HSE06 predicts that an iridium atom occupying a rhodium lattice site in InRhF6 (R-3) (1 in every 4 substituted) has a calculated width of the largest electronic gap close to E_F of 3.070 eV and a calculated HOMO-LUMO energy gap ΔE_HL of 3.070 eV.
PBEsol predicts that Al4As3P (Pm-3m) has a Debye temperature from elastic wave velocities of 351.1 K.
r2SCAN gives a sulfur atom occupying a chlorine lattice site in a sheet of Y2GeCl2 (1 in every 14 substituted) a substitutional energy of 0.90 eV.
LDA predicts that a nitrogen atom occupying an oxygen lattice site (site 3 of 3) in monoclinic double perovskite MgLa2HfO6 (8.33% N substitution) has a total spin moment per cell of 1 Bohr magnetons and a maximum site-projected spin moment of 0.481 Bohr magnetons.
rMS-RPBEl predicts that a neutral In vacancy in Zr6InAl (Pm-3) (32-atom cell) has an electronic DOS in a window of about ±0.4 eV centered on the Fermi energy of 1.154 states/eV per atom.
PBEsol+DMFT gives the (110) facet of tetrataenite (FeNi) (d_slab = 7.0 Å) a calculated electronic band gap of 0.00 eV.
PET-OMat-S (machine-learned potential) gives a molybdenum atom occupying a vanadium lattice site in MgV2Ga4 (I4/mmm) (1 in every 8 substituted) a substitutional energy of 0.30 eV.
r2SCAN+rVV10 predicts that CuZrF6 (C2/m) has a maximum site-projected spin moment of 0.830 Bohr magnetons.
PBEsol predicts that Nb2B3 (Cmcm) has a volume of 9.9 Å³/atom.
r2SCAN predicts that LaCoSb2 (P4/nmm) has a total magnetic moment per atom of 0.33 μB per atom.
r2SCAN gives CeRu2P2(100) surface (I4/mmm) (d_slab = 4.0 Å) a work function Φ of 4.09 eV.
OFR2 predicts that the (001) surface of TaPt2 (I4/mmm) (12.6 Å film) has a work function Φ of 5.31 eV.
HISS predicts that MnFe2Ni(100) surface (I4/mmm) (d_slab = 6.9 Å) has an electronic DOS in a window of about ±0.2 eV centered on the Fermi energy of 0.185 states/eV per atom, a spin polarization around the Fermi energy of 41.33 % and a maximum site-projected spin moment of 4.220 Bohr magnetons.
HSE06 gives MgScNi(101) surface (P4/mmm) (d_slab = 9.1 Å) (remark: doubtful: it includes the strain energy of another functional's geometry) a surface energy γ of 1.42 J/m².
PBEsol gives IrPtSn4 (P4/mmm) a K_0 of 119 GPa.
SCAN+rVV10 gives Y6P5As (C2/m) an electronic DOS in a window of about ±0.4 eV centered on the Fermi energy of 0.077 states/eV per atom.
r2SCAN gives a neutral selenium-site vacancy (next to 1 Hg and 3 Zn) in ordered Cd0.25Hg0.25Zn0.5Se (P1) (32-atom supercell, elemental reference states) an E_form of 2.09 eV.
SevenNet-l3i5+D3(BJ) (machine-learned potential) predicts that a neutral magnesium-site vacancy (site 2 of 2) in Mg2PbSnS4 (P2/m) (32-atom supercell, elemental reference states) has an E_form of 3.00 eV.
r2SCAN predicts that a neutral zirconium-site vacancy (next to 12 Zr) in MgZr3 (P4/mmm) (36-atom supercell) has an electronic DOS in a window of about ±0.4 eV centered on the Fermi energy of 0.995 states/eV per atom.
HSE06 gives a (010)-cut slab of CaNiAl (slab thickness of about 8 Å, indexed in the ordered cell, Ni atoms nearest the surface replaced with Pt) an electronic DOS in a window of about ±0.2 eV centered on the Fermi energy of 0.335 states/eV per atom.
optB88-vdW predicts that a bismuth atom occupying a germanium lattice site in clinopyroxene MnGeO3 (1 in every 8 substituted) (remark: not the ground state) has a total spin moment per cell of 39 Bohr magnetons and a maximum site-projected spin moment of 4.558 Bohr magnetons.
mBEEF gives a neutral phosphorus antisite on the indium site (site 1 of 5) in In5AlP5Sb (P3m1) (48-atom supercell, elemental reference states) (remark: doubtful: it includes the strain energy of another functional's geometry) an E_form of 2.71 eV.
r2SCAN+SOC predicts that a magnesium atom occupying a silver lattice site in Au4Ag (I4/mmm) (1 in every 5 substituted) has an electronic DOS in a window of about ±0.4 eV centered on the Fermi energy of 0.259 states/eV per atom.
r2SCAN predicts that BaPt2In (P6_3/mmc) has a unit-cell edge length a of 4.656 Å, a lattice parameter c of 11.07 Å, a D_calc of 10.27 g/cc, a ⟨d_NN⟩ of 2.851 Å and a shortest interatomic distance of 2.726 Å.
PBEsol predicts that the (100) surface of NbRh5 (Cmmm) (3.8 Å film) has a surface energy γ of 2.90 J/m².
r2SCAN gives Ba2IrO6 (P63mc) a unit-cell edge length a of 5.725 Å and a lattice parameter c of 9.290 Å.
r2SCAN predicts that Sc3Ir2Zn(101) surface (P4/mmm) (d_slab = 6.1 Å) has a work function Φ of 3.52 eV.
LDA gives CoPtNi5 (R3m) a total magnetic moment per atom of 0.71 μB per atom.
BEEF-vdW gives a neutral La vacancy in MgLa2Ni4Ge3 (P-4m2) (30-atom cell, from the pure elements) (remark: doubtful: it includes the strain energy of another functional's geometry) an E_form of 3.81 eV.
r2SCAN+rVV10 predicts that CsMnBr3 (P63/mmc) (remark: not the ground state) has a maximum site-projected spin moment of 4.608 Bohr magnetons. In the lab, it shows an ordered moment of 3.3 μB (for Mn, neutron diffraction).
GFN1-xTB (tight binding) predicts that a neutral Se-on-W antisite (next to 4 S and 2 Se) in NbW3S2Se6 (Imm2) (24-atom cell) has an electronic DOS in a window of about ±0.4 eV centered on the Fermi energy of 0.339 states/eV per atom.
PBEsol predicts that RhCo(110) surface (I4_1/amd) (d_slab = 10.2 Å) has a surface energy γ of 2.79 J/m².